Simulation summary

With r2SCAN+SOC, we obtain for MoIrPt8 [P4/m] a computed band gap of 0.00 eV. With DFT-PBEsol, we obtain for RbLiZnSe₂ [I4̄m2] a mean electron effective mass of 0.18 electron masses. Calculations on CsMnAs [P4/nmm] with r2SCAN+D3(BJ) (remark: not the ground state; doubtful: it relaxed to a cell whose proportions differ from the given one's by over 8%) yield a density of states within about 0.2 eV of the Fermi level of 0.234 states/eV per atom, a spin polarisation near the Fermi level of 18.68 % and a largest spin moment on one atom of 4.411 μB. As measured, it has an ordered moment of 4.07 μB (powder, for Mn, 10 K, neutron diffraction). With DFT-PBEsol, we obtain for HfGeSe4 [I41/a] a bulk modulus of 80 GPa. With DFT-PBEsol, we obtain for CsLi₂CeCl₆ [R3̄] a bulk modulus of 15 GPa. Calculations on MoAl₂Cu [Pmmm] with r2SCAN+SOC yield a volume of 14.1 Å³ per atom. Calculations on ZrTiHfS₆ [Cm] with MACE-MPA-0+D3(BJ) (machine-learned potential) yield a lowest optical phonon at the zone centre (negative if imaginary) of 48.70 cm⁻¹. Calculations on Cs₂NaGaH₆ [Fm3̄m] (in the Cs₂NaInH₆ lattice) with LDA (VWN) yield a computed band gap of 0.54 eV. With GAM, we obtain for Li₂TlPO₄ [I4̄2m] a static dielectric constant of 17.7. With EAM (force field), we obtain for Ta4Mo [R-3m] a bulk modulus of 203 GPa. Calculations on Ba3MgO4 [Pmmm] with DFT-HSE06 yield a formation energy of -2.37 eV per atom. With DFT-PBEsol, we obtain for ordered CuIn₀.₅Ga₀.₅ [P4/mmm] a formation energy of 0.06 eV per atom. With PET-OMAD-S (machine-learned potential), we obtain for GaAlS₃ [R3c] a bulk modulus of 96 GPa. With DFT-r2SCAN, we obtain for TiNb₄AlC₂ [P6̄m2] a formation energy of -0.50 eV per atom. With DFT-HSE06, we obtain for NbTa₂VC₂ [Pm] a computed band gap of 0.00 eV. Calculations on ZrAgAl₂ [P4/mmm] with DFT-PBEsol yield a bulk modulus of 115 GPa. With WC, we obtain for Pb2Cd2S3Te [Cm] (+0.8% uniaxial strain along [010]) a computed smallest direct gap of 1.015 eV. With r2SCAN+D3(BJ), we obtain for Mg₂PdO₄ [Cmmm] (remark: doubtful) a mean electron effective mass of 0.74 electron masses. With HISS, we obtain for Nb₂Ag [I4/mcm] a computed band gap of 0.00 eV. With DFT-PBEsol, we obtain for A-type Y2O3 [P-3m1] a lowest optical phonon at the zone centre (negative if imaginary) of 140.1 cm⁻¹, a mean lattice thermal conductivity at 300 K of 5.929 W/(m K), a lattice thermal conductivity across the c axis at 300 K of 5.924 W/(m K), a lattice thermal conductivity along the c axis at 300 K of 5.940 W/(m K) and a mean lattice thermal conductivity at 300 K with a single isotope of each element of 5.931 W/(m K). In the lab, Y2O3 (Ia-3) shows a thermal conductivity of 12.8 W/(m K) (295 K) and a thermal conductivity of 14.8 W/(m K) (polycrystal, 99.99% dense, 295 K, laser flash). In the lab, Y2O3 (cubic, Ia-3) shows a thermal conductivity of 14 W/(m K) (polycrystal, 300 K). Calculations on ordered K₀.₅Na₂.₅H₂F [Cmmm] with DFT-HSE06 (remark: doubtful: it includes the strain energy of another functional's geometry) yield a formation energy of -1.05 eV per atom. Calculations on B₃N₂As [I4̄m2] (+2.25% axial strain in the [110] direction) with DFT-PBEsol yield a volume of 8.2 Å³ per atom. Calculations on calcium disulfide (CaS₂) [C2/c] with DFT (LDA) (remark: doubtful) yield a mean electron effective mass of 0.25 electron masses. Calculations on MgHgS2 [R-3m] (+0.5% biaxial strain in the (0001) plane) with DFT-HSE06 yield a computed band gap of 2.60 eV.